{"compound": "Ga4As3N", "space_group": "P-43m", "method": "r2SCAN meta-GGA", "bulk elastic modulus [GPa]": 88}
{"compound": "AgGaS2O8", "space_group": "C2/m", "method": "r2SCAN meta-GGA", "bulk elastic modulus [GPa]": 55}
{"compound": "C32H28F6N8O4Zn", "space_group": "P-1", "method": "r2SCAN+rVV10", "bulk elastic modulus [GPa]": 15}
{"compound": "Sb2S3", "space_group": "P-1", "method": "r2SCAN+rVV10", "bulk elastic modulus [GPa]": 15, "experiment": "Sb2S3 (Pnma): bulk modulus = 27.2 GPa (300 K, synchrotron powder XRD)"}
{"compound": "Zn6Ir2Mg", "space_group": "R-3m", "method": "r2SCAN meta-GGA", "bulk elastic modulus [GPa]": 148}
{"compound": "Mo2Y2O7", "space_group": "I41/a", "method": "r2SCAN+U", "bulk elastic modulus [GPa]": 195}
{"compound": "Rh8Eu3B6", "space_group": "Fmmm", "method": "r2SCAN meta-GGA", "bulk elastic modulus [GPa]": 184}
{"compound": "Sn2Cu6Ca", "space_group": "P4/mmm", "method": "r2SCAN meta-GGA", "bulk elastic modulus [GPa]": 86}